compound & space group & case & functional & cell volume per atom [Å³ per atom] & measured \\
\hline
Ti2TaNbC4 & Pmmm & - & PET-OMAD-S (machine-learned potential) & 10.5 & - \\
SnGe5 & P3m1, #156 & 6 GPa & MS-B86bl & 23.1 & - \\
body-centered cubic Pt & - & - & optB88-vdW & 16.0 & Pt (Fm-3m): volume = 15.09 Å³/atom (diffraction) \\
Ti3Si4C7 & R3m, #160 & -2% (10-10) biaxial strain & hybrid DFT (HSE06) & 11.1 & - \\
CsNaPH & P3m1, #156 & 2 GPa & DFT (r2SCAN) & 24.9 & - \\
Pt2ZrS4Te2 & P3m1, #156 & - & r2SCAN+rVV10 & 22.1 & - \\
Zr2MoWGe4Si4 & C222, #21 & - & PET-OMat-S (machine-learned potential) & 15.9 & - \\
ZnNiCu & Imma, #74 & - & PET-OMat-S (machine-learned potential) & 12.8 & - \\
wurtzite GaN & - & - & DFT (PBEsol) & 11.4 & volume = 11.52 Å³/atom (diffraction) \\
ZrAl3-type Pd3In & I4/mmm, #139 & -2% (100) biaxial strain & hybrid DFT (HSE06) & 15.7 & - \\
Nb4AlC2P & P-6m2, #187 & - & DFT (PBEsol) & 13.9 & - \\
A15 V3Pd & - & - & DFT (r2SCAN) & 13.7 & volume = 13.96 Å³/atom (diffraction) \\
TaSnSe4 & P2/m, #10 & - & r2SCAN+D3(BJ) & 25.1 & - \\
Ba2AuO4 & I4/mmm, #139 & - & r2SCAN+D4 & 16.3 & - \\
LaInS2 & P6_3/mmc, #194 & - & DFT (r2SCAN) & 29.1 & - \\
PbGe & P3m1 & - & MACE-MPA-0 (machine-learned potential) & 32.3 & - \\
ScTiP & P4/nmm, #129 & - & GAM & 16.1 & - \\
Mg7CdO8 & Cmmm, #65 & - & DFT (PBEsol) & 9.9 & - \\
LaYGaSi & F-43m & - & DFT (LDA) & 22.8 & - \\
Al5AsSb4 & Imm2, #44 & 0.5 GPa & DFT (r2SCAN) & 27.9 & - \\
AuB4 & R-3m, #166 & - & DFT (r2SCAN) & 8.8 & - \\
Ti5Ru & Cmmm, #65 & +3% uniaxial deformation along [100] & DFT (PBEsol) & 16.0 & - \\
TiNbNi2Zn2 & P-3m1, #164 & +2% uniaxial deformation along [1-100] & r2SCAN+rVV10 & 13.3 & - \\
Mg3Zn3GeO8 & C2/m, #12 & - & DFT (PBEsol) & 10.1 & - \\
CaTc2O8 & P-3m1, #164 & - & rVV10 & 15.9 & - \\
TiV3C4 & Pmm2, #25 & - & PET-MAD-S 1.6 (machine-learned potential) & 11.9 & - \\
Sn3SbO4F3 & R3, #146 & - & SevenNet-l3i5 (machine-learned potential) & 20.3 & - \\
TaRu2In & Fm-3m, #225 & - & DFT (r2SCAN) & 15.9 & - \\
Lu2ZnIn & I4/mmm, #139 & - & PET-OMat-S (machine-learned potential) & 23.3 & - \\
ZnAl2SnN4 & I-4, #82 & - & mBEEF & 11.8 & - \\
TaNbMo10 & C2/m, #12 & - & hybrid DFT (HSE06) & 15.8 & - \\
La4Se3SPo2 & Cm, #8 & - & DFT (PBEsol) & 31.7 & - \\